Computed values

G0W0 with spin-orbit coupling gives rhombohedral Lu$_3$SeSF$_5$ in R3m a theoretical bandgap energy of 4.17 eV. HSE gives monoclinic Pb$_2$PdBr$_6$ in P2$_1$/c a theoretical bandgap energy of 2.08 eV. r²SCAN gives cubic RbBaHgBi in F$\bar{4}$3m a theoretical bandgap energy of 0.94 eV. HSE predicts that tetragonal Tl$_2$AgTaTe$_4$ in I$\bar{4}$2m has a theoretical bandgap energy of 1.08 eV. r²SCAN predicts that monoclinic Cr$_3$O$_4$(OH)$_2$ in Cm has a theoretical bandgap energy of 0.00 eV. r²SCAN predicts that Sr2Ag2I in P-6m2 has a theoretical bandgap energy of 0.00 eV. HSE predicts that triclinic Na$_3$Sm$_2$Ru$_3$O$_{12}$ in P$\bar{1}$ (remark: 4f levels left out) has a theoretical bandgap energy of 0.00 eV. HSE gives tetragonal Rb$_2$CdSi$_4$S$_{10}$ in I$\bar{4}$ a theoretical bandgap energy of 4.43 eV. r²SCAN gives tetragonal Ti$_4$H$_5$ in P$\bar{4}$2m a theoretical bandgap energy of 0.00 eV. HSE gives orthorhombic Rb$_2$PtAs$_2$ in Cmcm a theoretical bandgap energy of 1.19 eV. GGA-PBE gives hexagonal Zr$_2$Nb$_3$Sb$_3$ in P6$_3$/mcm a theoretical bandgap energy of 0.00 eV. HSE gives tetragonal B$_2$CS in I$\bar{4}$2d a theoretical bandgap energy of 2.22 eV. HSE predicts that tetragonal CrSbO$_4$ in I4$_1$md has a theoretical bandgap energy of 2.73 eV. HSE gives orthorhombic Rb$_2$Ni$_3$Se$_4$ in Fddd a theoretical bandgap energy of 1.82 eV. HSE06+D3 predicts that matlockite (PbClF) in P4/nmm has a theoretical bandgap energy of 4.55 eV. When it is measured, the optical gap is 4.59 eV (single crystal, transmission edge). r²SCAN gives Sc2IrGe2 in C2/m a theoretical bandgap energy of 0.00 eV.